BaRuO₃ (P2₁/m, monoclinic)
functional: DFT (PBEsol)
Hill-averaged shear modulus G_H: 60.42 GPa
polycrystalline Young's modulus (Hill): 157.2 GPa
Poisson's ratio (Hill): 0.301
speed of sound (longitudinal, polycrystalline): 5.504 km/s
transverse wave speed c_T in a polycrystalline solid: 2.937 km/s

CsAlSe2 (C2/c)
functional: DFT (PBEsol)
transverse wave speed c_T in a polycrystalline solid: 1.368 km/s
Debye temperature Θ_D from the average sound velocity: 141.1 K

Cu4Ga4SeSTe6 (Pm)
functional: DFT (PBEsol)
V/N: 21.2 Å3/atom

ordered Cd₀.₅Hg₀.₅S₀.₅Se₀.₂₅Te₀.₂₅ (Amm2, orthorhombic)
functional: mBJ
orientationally averaged effective hole mass (harmonic average): 0.292 m₀

Al₆Se₃S₂ (R3̄m, rhombohedral)
functional: DFT (PBEsol)
remark: doubtful: it relaxed to a cell whose proportions differ from the given one's by over 8%
D(E) averaged from about 0.4 eV below to about 0.4 eV above E_F: 0.260 states/eV per atom

IrAsTe (Pmn2₁, orthorhombic)
functional: vdW-DF2
frequency of the lowest Γ-point optical mode (negative values denote imaginary frequencies): 83.41 cm-1

ordered Na₀.₅Li₀.₅VSe₁.₅S₀.₅ (C2/m, monoclinic), +3% (001) biaxial strain
functional: DFT (r2SCAN)
V/N: 18.1 Å3/atom

CoW3 (Fm-3m)
functional: AM05
net magnetization: 0.35 μB/atom

RbCaSbCl6 (P312)
functional: PET-MAD-S 1.6 (machine-learned potential)
elastic stiffness constant C44: 6.78 GPa
Poisson's ratio (Hill): 0.344
speed of sound (longitudinal, polycrystalline): 2.813 km/s
transverse wave speed c_T in a polycrystalline solid: 1.372 km/s
Debye temperature Θ_D from the average sound velocity: 141.3 K

C6N4 (P21/c), +1.6% biaxial strain in the (010) plane
functional: PBEsol+D3(BJ)
effective mass of electrons: 1.52 m₀

Hf₃Mo₂C₃N₂ (I4/mmm, tetragonal)
functional: SevenNet-0 (machine-learned potential)
elastic stiffness constant C44: 41.11 GPa
Poisson's ratio (Hill): 0.366
speed of sound (longitudinal, polycrystalline): 5.532 km/s
transverse wave speed c_T in a polycrystalline solid: 2.540 km/s
Debye temperature Θ_D from the average sound velocity: 376.1 K

Ge₂N₂O (Cmc2₁, orthorhombic), +2% [010] uniaxial strain, lateral dimensions fixed
functional: DFT (PBEsol)
frequency of the lowest Γ-point optical mode (negative values denote imaginary frequencies): 139.1 cm-1
average high-frequency dielectric constant: 4.109
direction-averaged n(0): 2.027
measured: Ge2N2O (phase not stated): refractive index = 1.8 (film, GeO2 layer nitrided by long ammonia anneal)

Li₂TiCl₆ (P3̄1m, trigonal)
functional: r²SCAN-L
remark: doubtful
orientationally averaged effective hole mass (harmonic average): 1.740 m₀

MoTiGaC (P3̄m1, trigonal), constrained to the MoCrGaC lattice
functional: DFT (PBEsol)
D(E) averaged from about 0.2 eV below to about 0.2 eV above E_F: 0.296 states/eV per atom

Zr₃NbTi₂Ge₄ (Amm2, orthorhombic), +0.8% (100) biaxial strain
functional: PBEsol+SOC
D(E) averaged from about 0.2 eV below to about 0.2 eV above E_F: 0.844 states/eV per atom

Ga₇N₂P₅ (I4̄m2, tetragonal), uniaxial strain ∥ [001]: +2.25%
functional: PET-OMat-S (machine-learned potential)
V/N: 18.1 Å3/atom

CsRbMgCrH₆ (P3m1, trigonal), AFM, alternating (0001) planes
functional: DFT (PBEsol)
V/N: 16.3 Å3/atom

ordered PbS₀.₂₅Te₀.₇₅ (R3̄m, rhombohedral), +3% (0001) biaxial strain
functional: PET-MAD-S 1.6 (machine-learned potential)
strain energy: 9.341 meV per atom
mean in-plane stress σ_∥ (positive = tensile): 1.468 GPa

Cu₂CdSnTe₄ (P1, triclinic)
functional: r²SCAN+SOC
D(E) averaged from about 0.4 eV below to about 0.4 eV above E_F: 0.291 states/eV per atom

Cr₄VSe₈ (P3̄m1, trigonal)
functional: SevenNet-l3i5 (machine-learned potential)
elastic stiffness constant C44: 30.25 GPa
Poisson's ratio (Hill): 0.254
speed of sound (longitudinal, polycrystalline): 3.823 km/s
transverse wave speed c_T in a polycrystalline solid: 2.195 km/s
Debye temperature Θ_D from the average sound velocity: 264.7 K

CTe₂ (Pbcn, orthorhombic), +1.2% (001) biaxial strain
functional: PET-OMAD-S+D3(BJ) (machine-learned potential)
V/N: 25.3 Å3/atom

NbWRuNi₅ (Pmm2, orthorhombic), -2% (001) biaxial strain
functional: DFT (r2SCAN)
calculated VBM–CBM gap: 0.00 eV

C6H5I2N (P212121), +2% biaxial strain in the (010) plane
functional: r²SCAN+D3(BJ)
V/N: 14.6 Å3/atom
measured: unstrained C6H5I2N (P212121): volume = 14.58 Å³/atom (200 K, diffraction)

1T-HfSe₂, uniaxial strain ∥ [0001]: -1.5%
functional: GLLB-SC
calculated VBM–CBM gap: 1.17 eV
measured: unstrained HfSe2 (P-3m1): band gap = 1.1 eV